DFT results

* Cs3Fe3Ru2O12 (P1): r2SCAN+U largest site-resolved magnetic moment 3.92 μB, magnetic polarization J 0.32 T, energy of the lowest non-ferromagnetic order relative to the ferromagnetic state -55 meV per magnetic atom
* monoclinic BaMoO<sub>3</sub> (C2/c, No. 15): r2SCAN+U magnetic moment per atom 0.00 μB per atom
* cubic K<sub>2</sub>LiFeH<sub>6</sub> (Fm-3m, No. 225): DFT-r2SCAN formation energy per atom -0.19 eV atom⁻¹
* (POCl3)(PO2Cl3) (P1): r2SCAN+D4 magnetic moment per atom 0.00 μB per atom
* rhombohedral AgBiTe<sub>2</sub> (R-3m, No. 166): DFT-HSE06 formation energy per atom -0.20 eV atom⁻¹
* orthorhombic LaNi<sub>4</sub>CuSb<sub>3</sub> (Cmcm, No. 63): DFT-r2SCAN crystal density 8.30 g/cm³, decomposition energy (negative if stable) 70 meV per atom, atomization energy per atom 4.18 eV atom⁻¹, D(E<sub>F</sub>) 0.59 per eV per atom
* CuPS (Pnma): DFT-r2SCAN calculated band gap 0.00 eV
* orthorhombic CaZrNb<sub>2</sub>N<sub>4</sub> (Pnnm, No. 58): DFT-r2SCAN calculated band gap 0.00 eV
* orthorhombic Hf<sub>3</sub>Zr<sub>2</sub>SnSb<sub>3</sub> (Cmcm, No. 63): DFT-r2SCAN formation energy per atom -0.61 eV atom⁻¹
* VCoAsTe (P3m1): DFT-r2SCAN self-consistent r2SCAN anisotropy field 8.6 T, self-consistent r2SCAN magnetic hardness parameter 2.93, upper bound on (BH)_max from self-consistent r2SCAN 50 kJ/m³, magnetization μ_0M (r2SCAN) 0.50 T
* orthorhombic Mn<sub>3</sub>NiPd<sub>2</sub>As<sub>3</sub> (Amm2, No. 38): DFT-r2SCAN largest site-resolved magnetic moment 4.00 μB, magnetic polarization J 0.00 T, abs((N_↑ − N_↓)/(N_↑ + N_↓)) at E<sub>F</sub> 0.0 %, energy of the lowest non-ferromagnetic order relative to the ferromagnetic state -5.7 meV per magnetic atom
* orthorhombic GdCo<sub>2</sub>Ni<sub>2</sub>B<sub>4</sub> (Pmmn, No. 59): DFT-r2SCAN crystal density 8.21 g/cm³, atomization energy per atom 5.69 eV atom⁻¹, D(E<sub>F</sub>) 0.432 per eV per atom
* K2IrCl6 (Fm-3m): DFT-HSE06 calculated band gap 0.88 eV
* KNpO2(PO4) (P4/nmm): DFT-PBE V/N 18.9 A^3/atom
* monoclinic Pb<sub>2</sub>SnF<sub>6</sub> (Cm, No. 8): DFT-r2SCAN magnetic moment per atom 0.00 μB per atom
* rhombohedral Fe<sub>4</sub>Rh (R-3m, No. 166): DFT-r2SCAN formation energy per atom -0.12 eV atom⁻¹
* orthorhombic RbLaTi<sub>2</sub>O<sub>6</sub> (Amm2, No. 38): DFT-PBEsol crystal density 5.73 g/cm³
* monoclinic Li<sub>2</sub>MnSiO<sub>4</sub> (P2<sub>1</sub>, No. 4): DFT-HSE06 bandgap calculated with the HSE06 hybrid functional 4.72 eV
* tetragonal B<sub>4</sub>CS<sub>4</sub> (I-4, No. 82): DFT-r2SCAN magnetic moment per atom 0.00 μB per atom
* triclinic ZrCl<sub>3</sub> (P-1, No. 2): r2SCAN+D4 V/N 24.9 A^3/atom; vs experimental value: ZrCl3 (C2/m): volume = 40.84 Å³/atom (diffraction)
* Zr2Cu6Be11 (R-3m): DFT-r2SCAN crystal density 5.51 g/cm³, decomposition energy (negative if stable) 4 meV per atom, atomization energy per atom 4.24 eV atom⁻¹, D(E<sub>F</sub>) 0.29 per eV per atom
* Na2Mn3F12 (R3): r2SCAN+U crystal density 3.23 g/cm³
* orthorhombic Zr<sub>3</sub>Os (I222, No. 23): DFT-r2SCAN shear modulus G 17 GPa, Young's modulus (Y) 49 GPa
* tetragonal Fe<sub>2</sub>BeB<sub>2</sub> (P4/mbm, No. 127): DFT-PBEsol largest site-resolved magnetic moment 0.98 μB, magnetic polarization J 0.60 T, abs((N_↑ − N_↓)/(N_↑ + N_↓)) at E<sub>F</sub> 80 %, energy of the lowest non-ferromagnetic order relative to the ferromagnetic state 21 meV per magnetic atom
* tetragonal BaFe<sub>2</sub>P<sub>2</sub> (I4/mmm, No. 139): DFT-PBEsol formation energy per atom -0.92 eV atom⁻¹
* V8N (P42/mnm): DFT-r2SCAN crystal density 6.28 g/cm³, decomposition energy (negative if stable) -13 meV per atom, atomization energy per atom 5.07 eV atom⁻¹, D(E<sub>F</sub>) 0.95 per eV per atom
* trigonal BiAlIrO<sub>6</sub> (P-31c, No. 163): DFT-r2SCAN crystal density 7.99 g/cm³, atomization energy per atom 4.94 eV atom⁻¹
* Sr2AuGa3 (P-6m2): DFT-r2SCAN V/N 25.8 A^3/atom
* TiMnAl (Imma): DFT-r2SCAN V/N 15.4 A^3/atom
* RbY2SbS5 (P21/c): DFT-HSE06 calculated band gap 2.39 eV
* triclinic KNaNi<sub>2</sub>O<sub>4</sub> (P-1, No. 2): r2SCAN+U calculated smallest valence-to-conduction band separation at the same k-point 1.12 eV
* RbLuHf2O6 (P21/m): DFT-HSE06 calculated band gap 5.76 eV